First-principles data

In experiments on unstrained CaF2 (Fm-3m), the smallest direct gap is 12.1 eV (far-UV reflectance). fluorite calcium difluoride (+2% biaxial strain in the (001) plane) was studied in GW (G0W0@PBE), where its calculated smallest direct gap equals 10.40 eV.